Computed values

We ran r²SCAN and r²SCAN+rVV10 on AsSSe in P2₁, #4 and found that its electronic permittivity is 6.71, its ionic permittivity is 1.72, its refractive index is 2.59, its birefringence is 0.199, its reflectance below the gap is 0.196 and its electronic polarisability is 12.5 Å³ per formula unit. When Y2CuO4 in Cmce is calculated with HSE06, the electronic permittivity is 4.46, the refractive index is 2.11, the birefringence is 0.261, the reflectance below the gap is 0.128 and the electronic polarisability is 11.2 Å³ per formula unit. When Ba6Te5Se in C2/m is calculated with r²SCAN and r²SCAN+rVV10, the electronic permittivity is 5.30, the ionic permittivity is 6.18, the refractive index is 2.30, the birefringence is 0.001, the reflectance below the gap is 0.155 and the electronic polarisability is 70.8 Å³ per formula unit. We ran HSE06 on olivine GeMgMnO₄ and found that its electronic permittivity is 3.21, its refractive index is 1.79, its birefringence is 0.036, its reflectance below the gap is 0.081 and its electronic polarisability is 8.25 Å³ per formula unit. When Ba₃ClGaS₄ in Pnma, #62 is calculated with r²SCAN and r²SCAN+rVV10, the electronic permittivity is 4.50, the ionic permittivity is 8.19, the refractive index is 2.12, the birefringence is 0.052, the reflectance below the gap is 0.129 and the electronic polarisability is 31.7 Å³ per formula unit. When NiScAlO4 in Imma is calculated with HSE06, the electronic permittivity is 3.73, the refractive index is 1.93, the birefringence is 0.032, the reflectance below the gap is 0.101 and the electronic polarisability is 8.30 Å³ per formula unit. We ran HSE06 on Ga₂InN₃ in Cmc2₁, #36 and found that its electronic permittivity is 5.67, its refractive index is 2.38, its birefringence is 0.029, its reflectance below the gap is 0.167 and its electronic polarisability is 11.0 Å³ per formula unit. Experimentally, Ga2InN3 (alloy, P63mc) has an electronic permittivity of 5.48 (film, NIR-UV spectroscopic ellipsometry). We ran r2SCAN on O₁₂P₃TaTi in R3c, #161 and found that its electronic permittivity is 3.33, its ionic permittivity is 8.20, its refractive index is 1.83, its birefringence is 0.041, its reflectance below the gap is 0.085 and its electronic polarisability is 24.7 Å³ per formula unit. We ran HSE06 on NOTa in I4₁md, #109 and found that its electronic permittivity is 6.12, its refractive index is 2.47, its birefringence is 0.015, its reflectance below the gap is 0.180 and its electronic polarisability is 5.91 Å³ per formula unit. We ran HSE06 on clinopyroxene GeMgO₃ in C2/c, #15 and found that its electronic permittivity is 3.07, its refractive index is 1.75, its birefringence is 0.033, its reflectance below the gap is 0.075 and its electronic polarisability is 5.30 Å³ per formula unit. As measured, GeMgO3 (phase not stated) has a refractive index of 1.759 (at 589 nm, greatest principal value). When GeS₂Sn in Pmn2₁, #31 is calculated with HSE06, the electronic permittivity is 11.4, the refractive index is 3.38, the birefringence is 0.227, the reflectance below the gap is 0.295 and the electronic polarisability is 16.8 Å³ per formula unit. When Bi₂Ca₂O₅ in P1̄, #2 is calculated with r2SCAN, the electronic permittivity is 4.44, the ionic permittivity is 16.6, the refractive index is 2.11, the birefringence is 0.125, the reflectance below the gap is 0.127 and the electronic polarisability is 19.0 Å³ per formula unit. We ran r²SCAN+U and HSE06 on Na4NiTeO6 in P-1 and found that its electronic permittivity is 3.02, its ionic permittivity is 7.21, its refractive index is 1.74, its birefringence is 0.131, its reflectance below the gap is 0.073 and its electronic polarisability is 13.2 Å³ per formula unit. When Al₂S₃ in R3̄c, #167 is calculated with r2SCAN, the electronic permittivity is 6.44, the ionic permittivity is 7.94, the refractive index is 2.54, the birefringence is 0.040, the reflectance below the gap is 0.189 and the electronic polarisability is 13.3 Å³ per formula unit. We ran HSE06 on Cr₃RbS₅ in C2/m, #12 and found that its electronic permittivity is 7.21, its refractive index is 2.68, its birefringence is 0.367, its reflectance below the gap is 0.209 and its electronic polarisability is 28.4 Å³ per formula unit. We ran r²SCAN+U and HSE06 on BaFePr₂S₅ in I4/mcm, #140 (remark: has imaginary modes) and found that its electronic permittivity is 7.89, its refractive index is 2.81, its birefringence is 0.760, its reflectance below the gap is 0.226, its electronic polarisability is 36.2 Å³ per formula unit and its highest polar longitudinal frequency is 402 cm-1. We ran r2SCAN on BaI₂·2H₂O in C2/c, #15 and found that its electronic permittivity is 3.42, its ionic permittivity is 5.97, its refractive index is 1.85, its birefringence is 0.026, its reflectance below the gap is 0.089 and its electronic polarisability is 18.1 Å³ per formula unit. We ran r²SCAN+U and HSE06 on AlO₆Sr₂W in I4/mmm, #139 and found that its electronic permittivity is 4.25, its ionic permittivity is 17.4, its refractive index is 2.06, its birefringence is 0.017, its reflectance below the gap is 0.120 and its electronic polarisability is 14.5 Å³ per formula unit. We ran r2SCAN on CaO₉Sr₂Ti₃ in P4/mmm, #123 (remark: has imaginary modes) and found that its electronic permittivity is 5.62, its refractive index is 2.37, its birefringence is 0.002, its reflectance below the gap is 0.165, its electronic polarisability is 25.5 Å³ per formula unit and its highest polar longitudinal frequency is 849 cm-1. When kurgantaite (SrCaB₅O₉Cl·H₂O) is calculated with HSE06, the electronic permittivity is 2.70, the refractive index is 1.64, the birefringence is 0.032, the reflectance below the gap is 0.059 and the electronic polarisability is 18.0 Å³ per formula unit. We ran HSE06 on ScV2O6 in Cm and found that its electronic permittivity is 4.10, its refractive index is 2.02, its birefringence is 0.111, its reflectance below the gap is 0.115 and its electronic polarisability is 14.6 Å³ per formula unit. When NpH₃CPO₅ in P1̄, #2 is calculated with r²SCAN+rVV10 and HSE06 (remark: has imaginary modes), the electronic permittivity is 2.66, the refractive index is 1.63, the birefringence is 0.088, the reflectance below the gap is 0.057, the electronic polarisability is 12.2 Å³ per formula unit and the highest polar longitudinal frequency is 3143 cm-1. We ran HSE06 on MnB2O4 in P21/c and found that its electronic permittivity is 3.22, its refractive index is 1.79, its birefringence is 0.024, its reflectance below the gap is 0.081 and its electronic polarisability is 5.92 Å³ per formula unit. We ran HSE06 on Mn₃Nb₆O₁₁ in P3̄m1, #164 and found that its electronic permittivity is 6.83, its refractive index is 2.61, its birefringence is 0.257, its reflectance below the gap is 0.200 and its electronic polarisability is 38.7 Å³ per formula unit. We ran HSE06 on perovskite NaO₃Os and found that its electronic permittivity is 9.20, its refractive index is 3.03, its birefringence is 0.051, its reflectance below the gap is 0.254 and its electronic polarisability is 9.44 Å³ per formula unit. We ran HSE06 on F₆K₂Pd in P3̄m1, #164 and found that its electronic permittivity is 2.38, its refractive index is 1.54, its birefringence is 0.047, its reflectance below the gap is 0.046 and its electronic polarisability is 9.81 Å³ per formula unit. When rock-salt CdS is calculated with HSE06, the electronic permittivity is 7.39, the refractive index is 2.72, the birefringence is 0.000, the reflectance below the gap is 0.214 and the electronic polarisability is 6.59 Å³ per formula unit. As measured, CdS (P63mc) has an electronic permittivity of 5.24, a refractive index of 2.6 (at 530 nm) and a size of the birefringence of 0.014 (single crystal, at 550 nm). When B₄H₁₆NaY in Cmcm, #63 is calculated with HSE06, the electronic permittivity is 2.35, the refractive index is 1.53, the birefringence is 0.009, the reflectance below the gap is 0.044 and the electronic polarisability is 17.1 Å³ per formula unit. When monoclinic CoLa₂MnO₆ is calculated with r²SCAN+U and PBEsol+U, the electronic permittivity is 7.92, the ionic permittivity is 17.5, the refractive index is 2.81, the birefringence is 0.030, the reflectance below the gap is 0.226 and the electronic polarisability is 19.7 Å³ per formula unit. In the lab, CoLa2MnO6 (P21/c) shows an electronic permittivity of 3.84 (monoclinic double perovskite, ceramic, 300 K, infrared reflectivity). We ran HSE06 on CdC2H3PO3·H2O in Pmn21 and found that its electronic permittivity is 2.72, its refractive index is 1.65, its birefringence is 0.100, its reflectance below the gap is 0.060 and its electronic polarisability is 11.3 Å³ per formula unit. We ran HSE06 on BaZn2Ti2O7 in Imm2 and found that its electronic permittivity is 4.22, its refractive index is 2.06, its birefringence is 0.158, its reflectance below the gap is 0.119 and its electronic polarisability is 18.7 Å³ per formula unit. When AgAuCr2Se4 in P-6m2 is calculated with HSE06, the electronic permittivity is 8.49, the refractive index is 2.91, the birefringence is 0.075, the reflectance below the gap is 0.239 and the electronic polarisability is 30.9 Å³ per formula unit.